DFT results

According to r2SCAN, Rb2Ba2Ir2O9 (P-3m1, trigonal) has a theoretical density of 6.86 g/cm^3 and an atomization energy per atom of 4.69 eV atom⁻¹.

At the r2SCAN+D4 level, NbSe2 (P-3m1) shows a cell volume per atom of 23.2 Å³ per atom. Experimentally, NbSe2 (P-6m2) has a volume of 21.56 Å³/atom (diffraction).